Computed values

- Cs2KIrH6 (Fm-3m), (110) surface, 6.2 Å film: HSE06 hybrid DFT computed minimum direct energy gap 2.611 eV
- LiSr4Fe3O12 (Im-3m), neutral interstitial oxygen (O_{i}), 40-atom cell, from the pure elements: r2SCAN meta-GGA formation energy 1.30 eV
- rubidium calcium hydride (RbCaH3) (Pm-3m): PET-OMat-S+D3(BJ) (machine-learned potential) atomic volume 17.9 Å³/atom [measured: volume = 18.80 Å³/atom (diffraction)]
- RhCo2Al4 (R-3m), neutral Rh vacancy, 28-atom cell: BEEF-vdW density of states within about 0.4 eV of the Fermi energy 0.619 states/eV per atom
- LaRuAsO (P4/nmm), (100) surface, 8.2 Å film: PBEsol+DMFT largest lasting magnetic moment of any d shell in the paramagnetic regime 0.254 μ_B, instantaneous d-shell moment (maximum over sites) 1.517 μ_B, mass enhancement m*/m 1.216
- Li2CaI4 (C2/m): HSE06 hybrid DFT unit-cell parameter a 14.97 Å, lattice constant b 4.622 Å, lattice constant c 7.772 Å, ρ 3.559 g/cc, mean nearest-neighbour distance 2.802 Å, conventional unit cell angle β 103.1 degrees
- ordered Mg0.125Zn0.875O (R3m), substitutional copper impurity at the zinc site (CuZn) (site 1 of 7), 1 in 21: r2SCAN+D3(BJ)-ATM total magnetization of the cell 1 μ_B, highest spin magnetic moment among all atomic sites 0.658 μ_B
- Y10Sn3As3 (P-62m), neutral vacant arsenic site (VAs), 32-atom cell, from the pure elements: HSE06 hybrid DFT (remark: doubtful: it includes the strain energy of another functional's geometry) formation energy 4.63 eV
- Bi2Sb4Te9 (P3m1): HSE06+D3(BJ) computed max. energy gap near EF 0.324 eV, computed HOMO-LUMO gap 0.324 eV
- CdF2 (P42/mnm), In substituting for Cd, 1 in 8: HSE06 hybrid DFT (remark: doubtful: it includes the strain energy of another functional's geometry) substitutional energy 0.46 eV
- SrMnF6 (R-3m), Cl substituting for F, 1 in 24: SOGGA total magnetization of the cell 12 μ_B, highest spin magnetic moment among all atomic sites 2.701 μ_B
- Li4ZnN2 (R-3m), neutral oxygen interstitial defect (O_{i}), 28-atom cell, from the pure elements: SevenNet-l3i5 (machine-learned potential) (remark: doubtful) formation energy -0.53 eV